We ran r2SCAN and r2SCAN+rVV10 on NaNdSe2 (space group R-3m) and found that its static k value is 14.2.

We ran r²SCAN on tetragonal Na₅Nd₄Ge₄O₁₆F (space group I4̄) and found that its static k value is 12.9.

We ran r2SCAN and r2SCAN+rVV10 on orthorhombic NbO₂I (space group Pnma) and found that its static k value is 14.3.

We ran r2SCAN and r2SCAN+rVV10 on tetragonal K₂PtBr₄ (space group P4/mmm) and found that its static k value is 5.0. In the lab, it shows a static permittivity of 7.06 (in the basal plane, far-infrared reflectance).

When MoF3 (space group R-3c) is calculated with r2SCAN+U and HSE06, the static k value is 4.8.

When Ca5VO6 (space group C2/m) is calculated with r2SCAN+U and HSE06, the static k value is 12.5.

We ran r²SCAN on orthorhombic LiP₅ (space group Pna2₁) and found that its static k value is 14.1.

We ran r2SCAN and r2SCAN+rVV10 on CaBi2Se4 (space group R-3m) and found that its static k value is 33.3.

When 1T-ZrS₂ is calculated with r2SCAN and r2SCAN+rVV10, the static k value is 30.0. In the lab, it shows a static permittivity of 34.5 (CdI2 type, in the basal plane, 298 K, infrared reflectance).

When rhombohedral CsGeI₃ (space group R3m) is calculated with r2SCAN and r2SCAN+rVV10, the static k value is 17.0.

We ran r²SCAN on triclinic ordered YSe₁.₇₅S₀.₂₅ (space group P1) and found that its static k value is 44.9.

We ran r2SCAN+U and HSE06 on CaCrTi(PO4)3 (space group R3c) and found that its static k value is 10.2.